First-principles data

- trigonal C5 N1 Nb6 (P-31m), -0.5% (0001) biaxial strain: DFT-r2SCAN volume 11.0 Å³/atom
- C20H18N4 (P-1): HSE06+D3(BJ) (remark: doubtful: the cell isn't fully relaxed) volume 9.5 Å³/atom; vs experiment: volume 9.88 Å³/atom (296 K, diffraction)
- Pb2STe (C2/m): DFT-PBEsol volume 29.1 Å³/atom
- tetragonal Co4 In1 Pd5 (P4/mmm): MACE-MPA-0 (machine-learned potential) volume 14.4 Å³/atom
- monoclinic Bi7 P1 S12 (Pm): rev-vdW-DF2 volume 24.6 Å³/atom
- monoclinic Au2 Cu1 Sn4 (C2/m): PET-OMat-S (machine-learned potential) volume 23.6 Å³/atom
- trigonal O2 Pu2 S1 (P-3m1): DFT-HSE06 volume 18.2 Å³/atom; vs experiment: volume 18.13 Å³/atom (diffraction)
- Y2Hf3TiRh6 (I4mm): PET-OMat-S (machine-learned potential) volume 18.1 Å³/atom
- tetragonal Ag1 Ca1 Se2 (P4/mmm): SevenNet-l3i5 (machine-learned potential) volume 23.9 Å³/atom
- rhombohedral K1 O3 Ru1 (R-3), +4.5% (0001) biaxial strain: DFT-PBEsol volume 15.1 Å³/atom
- rhombohedral F6 Ni1 Sr1 (R-3): LDA+U volume 11.8 Å³/atom; vs experiment: F6 Ni1 Sr1 (R-3m): volume 12.02 Å³/atom (diffraction)
- monoclinic Ag3 In3 Ni4 (P2/m): HISS volume 16.7 Å³/atom
- monoclinic C6H10O6 (C2), pressure: 4 GPa: HSE06+D3 volume 7.6 Å³/atom; vs experiment: C6H10O6 (C2) at ambient pressure: volume 9.23 Å³/atom (296 K, diffraction)
- tetragonal Hf2 Ru1 (I4/mmm): PET-OMAD-S (machine-learned potential) volume 18.1 Å³/atom
- Y3ZrRh4 (P4/mmm), -1% biaxial strain in the (001) plane: PET-OMAD-S (machine-learned potential) volume 18.7 Å³/atom
- C4H10N2O4 (Pccn), -2% biaxial strain in the (010) plane: PET-MAD-S 1.6+D3(BJ) (machine-learned potential) volume 8.2 Å³/atom; vs experiment: unstrained C4H10N2O4 (Pccn): volume 8.60 Å³/atom (293 K, diffraction)
- orthorhombic Cu1 Hf1 Li1 Nb1 Sn4 (Pmm2): optB86b-vdW volume 19.5 Å³/atom
- cubic Ge1 Ir3 (Pm-3m): MS-B86bl volume 14.1 Å³/atom
- monoclinic Co2 Lu4 Sn5 (C2/m): DFT-PBEsol volume 21.5 Å³/atom
- FeB-type MnB (Pnma), up-down-up-down spin configuration: DFT-PBEsol volume 7.9 Å³/atom; vs experiment: MnB (Pnma): volume 8.58 Å³/atom (diffraction)
- trigonal N3 Y2 Zr1 (P-3m1): mBEEF volume 13.6 Å³/atom
- monoclinic Ag1 Ba2 In2 O6 (C2/m): DFT-r2SCAN volume 20.0 Å³/atom
- rhombohedral Al3 As4 Ga2 N1 (R3m): GFN1-xTB (tight binding) volume 20.5 Å³/atom
- tetragonal Ga1 Li1 S4 Zn2 (I-42m), -2.4% (100) biaxial strain: DFT-PBEsol volume 18.9 Å³/atom